HISS+SOC predicts that La2Si3 (space group Imm2, No. 44) has a mean density of states in a window of roughly ±0.2 eV centred on EF of 0.279 states/eV per atom.

hybrid DFT (HSE06) predicts that Hg4S2SeTe (space group C2/m) has a mean density of states in a window of roughly ±0.2 eV centred on EF of 0.297 states/eV per atom.

hybrid DFT (HSE06) predicts that MgYPdAu (space group F-43m, No. 216) has a mean density of states in a window of roughly ±0.2 eV centred on EF of 0.543 states/eV per atom and an average vF of 7.695 10⁵ m/s.

DFT-LDA gives CoPtCu (space group P4/nmm, No. 129) a mean density of states in a window of roughly ±0.2 eV centred on EF of 0.784 states/eV per atom, a near-EF spin polarization of -45.45 % and a max. atomic spin moment ms of 1.754 μB.

OFR2 gives Ag3BiSe4 (space group P-43m, No. 215) a mean density of states in a window of roughly ±0.2 eV centred on EF of 0.611 states/eV per atom.

r²SCAN+rVV10 gives PbSiGe2 (space group C2/m, No. 12) a mean density of states in a window of roughly ±0.2 eV centred on EF of 0.057 states/eV per atom.

MS1 gives Nb2C (space group P-3m1, No. 164) (-3.6% [0001] uniaxial strain, lateral dimensions fixed) a mean density of states in a window of roughly ±0.2 eV centred on EF of 0.453 states/eV per atom, an average vF of 3.369 10⁵ m/s, a ΔE vs. the undeformed cell of 27.39 meV atom⁻¹ and a uniaxial tensile stress (negative in compression) of -17.29 GPa.

mBEEF gives MoN (space group P63/mmc, No. 194) (external pressure of 6 GPa) a mean density of states in a window of roughly ±0.2 eV centred on EF of 0.341 states/eV per atom.

DFT-LDA predicts that Sc2HfO (space group P63/mmc, No. 194) has a mean density of states in a window of roughly ±0.2 eV centred on EF of 0.776 states/eV per atom.

DFT (PBEsol) predicts that Ti4TaV3Mn2 (space group Amm2, No. 38) has a mean density of states in a window of roughly ±0.2 eV centred on EF of 1.493 states/eV per atom.

hybrid DFT (HSE06) predicts that VW (space group P21/m) has a mean density of states in a window of roughly ±0.2 eV centred on EF of 0.681 states/eV per atom, an average vF of 5.450 10⁵ m/s and an energy relative to the Cmmm phase of 1.54 meV atom⁻¹.

DFT (PBEsol) predicts that Li5Pt (space group P-62m, No. 189) has a mean density of states in a window of roughly ±0.2 eV centred on EF of 0.289 states/eV per atom, an isotropic shear modulus μ (Hill approximation) of 13.61 GPa, a VRH-averaged elastic modulus E of 35.96 GPa, an elastic stiffness constant C11 of 47.20 GPa, an elastic stiffness constant C12 of 27.18 GPa and an elastic stiffness constant C13 of 19.45 GPa.

LDA+SOC predicts that ordered AuGaSe1.5Te0.5 (space group R3m, No. 160) has a mean density of states in a window of roughly ±0.2 eV centred on EF of 0.361 states/eV per atom.

MS0 predicts that SrAuCuSi2 (space group I-4m2, No. 119) (+1.6% [001] uniaxial strain, lateral dimensions fixed) has a mean density of states in a window of roughly ±0.2 eV centred on EF of 0.298 states/eV per atom, a ΔE vs. the undeformed cell of 2.084 meV atom⁻¹ and a uniaxial tensile stress (negative in compression) of 2.812 GPa.

OFR2 gives MgSc3N (space group Pm-3m, No. 221) a mean density of states in a window of roughly ±0.2 eV centred on EF of 0.984 states/eV per atom.

AM05 predicts that PdNi2AgSn2 (space group Cmmm, No. 65) has a mean density of states in a window of roughly ±0.2 eV centred on EF of 0.500 states/eV per atom.

DFT (PBEsol) gives YPd6Ga (space group P4/mmm) a mean density of states in a window of roughly ±0.2 eV centred on EF of 0.681 states/eV per atom, an isotropic shear modulus μ (Hill approximation) of 52.02 GPa, a VRH-averaged elastic modulus E of 141.1 GPa, an elastic stiffness constant C11 of 200.3 GPa, an elastic stiffness constant C12 of 137.8 GPa and an elastic stiffness constant C13 of 147.9 GPa.

hybrid DFT (HSE06) predicts that VTe2 (space group R3m, No. 160) (lattice parameters set to TaTe2 values) has a mean density of states in a window of roughly ±0.2 eV centred on EF of 0.251 states/eV per atom, a near-EF spin polarization of 48.56 % and a max. atomic spin moment ms of 1.528 μB.

DFT-LDA gives La3AuCu2 (space group P4/mmm, No. 123) (remark: doubtful) a mean density of states in a window of roughly ±0.2 eV centred on EF of 0.959 states/eV per atom.

hybrid DFT (HSE06) predicts that FeAl (space group Imma, No. 74) (external pressure of 6 GPa) (remark: doubtful: the cells may differ in a second way, such as a distortion that only some of them made, so their differences needn't come from the stated change) has a mean density of states in a window of roughly ±0.2 eV centred on EF of 0.269 states/eV per atom, a near-EF spin polarization of -31.42 % and a max. atomic spin moment ms of 2.605 μB. In experiments on FeAl (Pm-3m) at ambient pressure, the ordered moment is 0 μB (for Fe).

mTASK predicts that TiAuIn2 (space group P4/mmm, No. 123) has a mean density of states in a window of roughly ±0.2 eV centred on EF of 0.535 states/eV per atom and an average vF of 4.755 10⁵ m/s.

r²SCAN+D3(BJ) gives HfZrPtTe6 (space group P3m1, No. 156) a mean density of states in a window of roughly ±0.2 eV centred on EF of 0.232 states/eV per atom.

rVV10 gives Ti2TaAl (space group Fm-3m, No. 225) a mean density of states in a window of roughly ±0.2 eV centred on EF of 1.093 states/eV per atom and an average vF of 2.953 10⁵ m/s.

DFT (r2SCAN) predicts that In4NPAs2 (space group R3m, No. 160) (-1% uniaxial deformation along [1-100]) has a mean density of states in a window of roughly ±0.2 eV centred on EF of 0.079 states/eV per atom, a ΔE vs. the undeformed cell of 0.537 meV atom⁻¹ and a uniaxial tensile stress (negative in compression) of -0.719 GPa.